OsMn₂Al₃ (P4/mmm, #123) | WC | magnetic moment per atom: 0.71 μB/atom
C₇H₉N (C2/c, #15), at 6 gigapascals | PET-MAD-S 1.6+D3(BJ) (machine-learned potential) | volume: 6.8 Å³ per atom [measured: C7H9N (C2/c) at ambient pressure: volume = 9.41 Å³/atom (150 K, diffraction)]
YGaI (P-3m1, #164) | rev-vdW-DF2 | E_form: -1.24 eV per atom
Ba₂CoAu (R3m, #160) | PBEsol+SOC | magnetic moment per atom: 0.20 μB/atom
Pd2AuTe6 (P-31m) | HISS+SOC | volume: 24.9 Å³ per atom
PbFCl-type lanthanum fluorosulfide | M08-HX | computed E_gap: 4.34 eV [measured: band gap = 2.71 eV (powder, diffuse reflectance)]
GeTiSe₃ (R-3, #148) | MS0 (remark: doubtful: it includes the strain energy of another functional's geometry) | E_form: -0.72 eV per atom
SrMnSeO₆ (P312, #149) | PBEsol+DMFT | computed E_gap: 2.38 eV
Sc₅MnPd₄ (P4/mmm, #123), ferromagnetically ordered | HSE06 | electronic density of states near the Fermi level (within about 0.4 eV): 0.521 states/eV per atom | spin polarization near the Fermi level: -9.17 %
Sr2GeO2Te2 (C2/m), at 1.5 GPa | HSE06 | lattice parameter along the a axis: 11.87 angstrom | unit-cell parameter b: 4.058 angstrom | c: 7.641 angstrom | density: 5.651 g cm⁻³ | average nearest-neighbor distance ⟨dNN⟩: 2.303 angstrom | shortest Sr–neighbor distance in the first coordination shell: 2.483 angstrom
C₄H₉NO₂Te (P-1, #2) | r2SCAN+D3(BJ) | CBM effective mass: 1.70 m_e
NaLaTi₂O₆ (sodium lanthanum titanate) (P4/mmm, #123) | WC | computed Eg (direct): 2.164 eV